{"compound": "HfAsBi", "space_group": "P4/nmm", "method": "optB88-vdW", "volume [Å³/atom]": 25.0}
{"compound": "CrB-type TaB", "system": "[001] axis strained uniaxially by +1.5%", "measured": "unstrained TaB (Cmcm): volume = 11.21 Å³/atom (diffraction)", "method": "hybrid DFT (HSE06)", "volume [Å³/atom]": 11.3}
{"compound": "Co4Al3Si", "space_group": "P4/mmm", "method": "DFT (r2SCAN)", "volume [Å³/atom]": 11.1}
{"compound": "Nb₄Co₅Ir₃", "space_group": "P2/m", "method": "hybrid DFT (HSE06)", "remark": "doubtful", "volume [Å³/atom]": 14.4}
{"compound": "GaAl₄P₅", "space_group": "I-4", "system": "biaxially strained by +0.5% in the (110) plane", "method": "TM", "volume [Å³/atom]": 20.3}
{"compound": "MgCd₄Te₅", "space_group": "I-4", "method": "DFT (PBEsol)", "volume [Å³/atom]": 34.0}
{"compound": "RhPt₂Zn", "space_group": "Cmmm", "system": "biaxially strained by -3% in the (001) plane", "method": "OFR2", "volume [Å³/atom]": 13.8}
{"compound": "Sr₂OIBr", "space_group": "Ima2", "system": "biaxially strained by -1.5% in the (100) plane", "method": "DFT (PBEsol)", "volume [Å³/atom]": 28.2}
{"compound": "Ba₂H₃Br", "space_group": "P-3m1", "measured": "volume = 21.56 Å³/atom (diffraction)", "method": "WC", "volume [Å³/atom]": 20.8}
{"compound": "IrRhIn₂", "space_group": "P4/mmm", "method": "hybrid DFT (HSE06)", "volume [Å³/atom]": 16.5}
{"compound": "Ti₂VC₂Si", "space_group": "P6₃mc", "method": "DFT (r2SCAN)", "volume [Å³/atom]": 11.4}
{"compound": "RbTlIn₂Cl₄", "space_group": "P2/m", "system": "biaxially strained by +1.2% in the (010) plane", "method": "DFT (PBEsol)", "volume [Å³/atom]": 32.5}
{"compound": "NaRhTe₂", "space_group": "P-3m1", "method": "revM06", "volume [Å³/atom]": 25.0}
{"compound": "Ba₂InO₃Br", "space_group": "P4/nmm", "method": "MACE-MPA-0+D3(BJ) (machine-learned potential)", "volume [Å³/atom]": 20.5}
{"compound": "CsRbGeBr₄", "space_group": "I4mm", "system": "biaxially strained by +2% in the (110) plane", "method": "MACE-MPA-0+D3(BJ) (machine-learned potential)", "volume [Å³/atom]": 39.1}
{"compound": "BeLiVO₄", "space_group": "I-4", "method": "optB88-vdW", "volume [Å³/atom]": 11.1}